DFT results

PtCoNiSi6 (I4mm) by LDA (remark: doubtful: it includes the strain energy of another functional's geometry) → E_form -0.52 eV atom⁻¹
tin carbide (SnC) (P-6m2) by LDA+SOC → theoretical lowest direct bandgap 0.947 eV
B2 AlNi by PBEsol → V/N 11.7 Å3/atom; vs measured: volume = 11.96 Å³/atom (diffraction)
Hg6 S1 Te5 (Cm) by r²SCAN (remark: doubtful: it includes the strain energy of another functional's geometry) → E_form -0.21 eV atom⁻¹
Mg1 Pb1 Se1 Te1 (R3m) by MACE-MPA-0 (machine-learned potential) (remark: without LO-TO splitting) → top zone-centre optical mode 190 cm⁻¹
P2 Sn1 (Pa-3) by PBE+D3(BJ) → density of electronic states g(E) within roughly 0.4 eV on either side of the Fermi level 0.230 states/eV per atom
Rb2O (R-3m) by PBE → theoretical lowest direct bandgap 0.512 eV
galena (PbS) (Fm-3m) by GW (G₀W₀@PBE) → theoretical bandgap energy 0.87 eV; vs measured: band gap = 0.41 eV (powder, diffuse reflectance)
zinc-blende GaP (F-43m) by PBEsol → compression modulus 87 GPa; vs measured: bulk modulus = 89 GPa (cubic)
HfNb2TiO8 (Cmm2), +4.5% biaxial strain in the (010) plane by LDA → spin polarisation near the Fermi level 44.87 %, maximum local spin moment 0.643 Bohr magnetons
SiO2 (P6222), +1.6% biaxial strain in the (11-20) plane by Tersoff (force field) → strain energy 3.420 meV/atom, average in-plane stress (tensile positive) 2.402 GPa
Mg2 O6 Si1 Zr1 (R3) by MACE-MPA-0 (machine-learned potential) → V/N 10.3 Å3/atom
In1 Sb1 Te3 (Immm), under 6 GPa pressure by MACE-MPA-0 (machine-learned potential) → V/N 28.4 Å3/atom
O8 Si1 Sn2 Ti1 (P3m1), under 1 GPa pressure by HSEsol → theoretical lowest direct bandgap 4.909 eV
H2 K1 Na1 S2 (Pm), under biaxial strain of -1% in the (001) plane by PBE → strain energy 0.234 meV/atom, average in-plane stress (tensile positive) -0.181 GPa
L10 NiFe, [110], [001] shear strain component = +3.6% by WC → magnetic moment per atom 1.57 μ_B/atom; vs measured: unstrained Fe0.5Ni0.5 (alloy, Fm-3m): saturation moment per atom = 1.56 μB (single crystal, 300 K, disordered, volume magnetization)